DFT results

At the r2SCAN meta-GGA level, ScZrTi2Bi2 (space group I4mm) shows an average volume per atom of 21.9 Å³/atom. According to PET-OMat-S (machine-learned potential), Sn6STe5 (space group P-3m1, trigonal) (-3% (10-10) biaxial strain) has an average volume per atom of 30.5 Å³/atom. According to GFN1-xTB (tight binding), In7P2As5 (space group R3m, rhombohedral) has an average volume per atom of 27.6 Å³/atom. According to SevenNet-l3i5 (machine-learned potential), full-Heusler LuPd2Sn has an average volume per atom of 19.0 Å³/atom. Measurements on LuPd2Sn (Fm-3m) find a volume of 18.34 Å³/atom (diffraction). According to r2SCAN meta-GGA, Zr3AgAl3Si2 (space group P-62m) has an average volume per atom of 17.3 Å³/atom. At the PET-OMat-S (machine-learned potential) level, CdHg3Tl4Cl4 (space group I-42m) shows an average volume per atom of 32.7 Å³/atom. At the r2SCAN meta-GGA level, Cu4S3O (space group I-42m, tetragonal) (external pressure of 2.5 GPa) shows an average volume per atom of 15.3 Å³/atom. According to r2SCAN+SOC, the zirconium tantalum nitride ZrTaN (space group P4/nmm, tetragonal) has an average volume per atom of 14.5 Å³/atom. According to r2SCAN+SOC, Ti4InSiN2 (space group P-6m2, hexagonal) has an average volume per atom of 13.3 Å³/atom. According to r2SCAN meta-GGA, SnGe4Si (space group Imm2) (at 1.5 GPa) has an average volume per atom of 23.7 Å³/atom. At the SevenNet-0 (machine-learned potential) level, La2Ni8AlSi (space group Immm) shows an average volume per atom of 14.7 Å³/atom. According to HSE06 hybrid DFT, tetragonal WO3 (space group P4/ncc, tetragonal) (+1.5% strain applied along the [110] axis) has an average volume per atom of 13.9 Å³/atom. In the lab, unstrained WO3 (P4/ncc) shows a volume of 13.74 Å³/atom (diffraction). At the DFT (PBEsol) level, Sr2GeSe3 (space group P-3m1) shows an average volume per atom of 27.2 Å³/atom. At the r2SCAN+D3(BJ) level, In3GaPSb3 (space group Amm2) shows an average volume per atom of 30.7 Å³/atom. At the MACE-MPA-0 (machine-learned potential) level, MgPd2Ga intermetallic (space group P63/mmc, hexagonal) shows an average volume per atom of 17.2 Å³/atom. According to DFT (PBEsol), the tantalum titanium carbide TaTiC2 (space group Pmmn, orthorhombic) has an average volume per atom of 10.5 Å³/atom.